First-principles data

Q: What does GGA-PBEsol give for the Fe2PdPt (110) surface [No. 47] (8.7 Å thick)?
A: The calculated band-gap energy is 0.0 eV.

Task: estimate the GGA-PBEsol result for the PW (110) surface [No. 109] (3.4 Å thick).
Answer: calculated band-gap energy 0.0 eV
When bulk PW (Pnma) is measured, the band gap is 0 eV (a metal, no gap).

Task: estimate the HSE result for the CdTe2Zn (110) surface [No. 122] (4.4 Å thick).
Answer: calculated band-gap energy 3.0 eV

Task: estimate the DFT-LDA result for the CGeSi2 (010) surface [No. 8] (3.4 Å thick).
Answer: calculated band-gap energy 0.8 eV